PBEsol run on θ-CuGa₂, neutral Ga self-interstitial (Gaᵢ), simulation box of 24 atoms finished: DOS within ~0.4 eV of E_F = 0.263 states/eV per atom
PBEsol run on Na₂PS₃ (C2/m) finished: lattice parameter along the a axis = 6.733 Å, b lattice parameter = 11.12 Å, length of lattice vector c = 7.516 Å, density = 2.131 g/cc, mean distance to the closest neighbouring atom = 2.304 Å, conventional unit cell angle β = 106.5 deg [measured: a = 6.736, b = 11.2, c = 7.531 Å (293 K, powder X-ray diffraction, on the paper's own axes)]
PBE run on NbReSi₄ (100) surface (C2/m), 4.0-Å-thick slab finished: surface energy per unit area = 2.02 J m-2
PET-MAD-S 1.6 (machine-learned potential) run on LaCu2Si2 (I4/mmm), (100) surface, 8.2 Å film finished: surface energy per unit area = 1.44 J m-2
PBE run on Ta2AsP (Imm2), Hf substituting for Ta (next to 2 As and 4 P), 25% Hf (remark: doubtful) finished: DOS within ~0.4 eV of E_F = 0.411 states/eV per atom
PBE run on TiMnGa₂ (110) surface (Pmmm), 8.8-Å-thick slab (remark: doubtful: it includes the strain energy of another functional's geometry) finished: surface energy per unit area = 1.17 J m-2
HSE06+D3(BJ) run on aluminium nitride (101̄0) surface, 10.8-Å-thick slab finished: theoretical VBM–CBM gap = 3.85 eV [measured: bulk AlN (hexagonal, P63mc): band gap 6.0 eV]
PBEsol run on B2CSe, sheet (remark: doubtful) finished: VBM depth below vacuum = 3.47 eV
HSE06 run on BiInSe2Te (R3m) finished: theoretical lowest direct bandgap = 0.868 eV
LDA run on ordered AlAs₀.₈₇₅Sb₀.₁₂₅ (Pm), neutral Al on the As site (Al_As) (site 6 of 7), simulation box of 32 atoms (remark: doubtful) finished: cell spin magnetic moment = 0.269 μ_B, maximum local spin moment = 0.021 μ_B
PBE+D3(BJ) run on BiSbS3 (P-1), neutral S-on-Sb antisite, 30-atom cell finished: average outward displacement of the defect's nearest neighbors = 0.022 Å, maximum host-atom displacement Δr_max = 0.444 Å
optB86b-vdW run on palladium thiophosphate (P3̄m1), free-standing 2D crystal, 3L finished: VBM depth below vacuum = 6.33 eV